First-principles data

BEEF-vdW run on Y2C electride (R-3m) (remark: without LO-TO splitting) finished: highest-frequency Γ mode without LO–TO splitting = 379 cm⁻¹
r²SCAN run on bct Si (I4/mmm, no. 139), -0.75% [001] uniaxial strain finished: volume per atom = 21.1 Å³/atom; vs measured: unstrained Si (Fd-3m): volume 20.02 Å³/atom (300 K, diffraction)
AM05 run on In2AsN (P4/mmm) finished: near-Fermi-level density of states (DOS, window half-width ≈ 0.2 eV) = 0.496 states/eV per atom, avg. Fermi velocity vF = 5.207 10⁵ m/s
HSE run on orthorhombic Li3Cl2At (Imm2, no. 44) finished: bulk modulus K = 20 GPa
MACE-MPA-0 (machine-learned potential) run on rhombohedral CsBiS2 (R3m, no. 160) finished: arithmetic mean of the Voigt and Reuss shear moduli = 17.56 GPa, Hill-averaged Young's modulus = 45.17 GPa, c11 = 55.97 GPa, c12 = 23.27 GPa, c13 = 22.42 GPa, c33 = 69.88 GPa
rVV10 run on Zr2SnS6 (C2/m) finished: harmonic average of the effective mass of holes over crystal directions = 0.659 m_e
PET-OMat-S+D3(BJ) (machine-learned potential) run on orthorhombic KBeBr3 (Cmc21, no. 36) (remark: doubtful: it relaxed to a cell whose proportions differ from the given one's by over 8%) finished: ΔEf = -1.56 eV atom⁻¹
N12-SX run on trigonal SrMoF6 (P312, no. 149) finished: magnetic moment = 0.25 Bohr magnetons per atom
GGA-PBEsol run on rhombohedral ordered Ba0.5Sr0.5I0.5Cl1.5 (R3m, no. 160) finished: arithmetic mean of the Voigt and Reuss shear moduli = 10.10 GPa, Hill-averaged Young's modulus = 26.55 GPa, largest normal-mode wavenumber at the simulation cell's Brillouin-zone center = 189.7 cm⁻¹, Poisson's ratio (Hill) = 0.315, isotropic aggregate VP = 3.158 km s⁻¹, aggregate shear-wave velocity VS = 1.641 km s⁻¹
SevenNet-l3i5+D3(BJ) (machine-learned potential) run on trigonal CaMg5P4 (P-3m1, no. 164), +1.6% equibiaxial strain in (0001) (remark: without LO-TO splitting) finished: highest-frequency Γ mode without LO–TO splitting = 302 cm⁻¹
SevenNet-0+D3(BJ) (machine-learned potential) run on rhombohedral CAl4Cl6O (R3m, no. 160) (remark: without LO-TO splitting) finished: highest-frequency Γ mode without LO–TO splitting = 2255 cm⁻¹
MACE-MPA-0 (machine-learned potential) run on cubic NbMnCoGa (F-43m, no. 216) finished: largest normal-mode wavenumber at the simulation cell's Brillouin-zone center = 258.4 cm⁻¹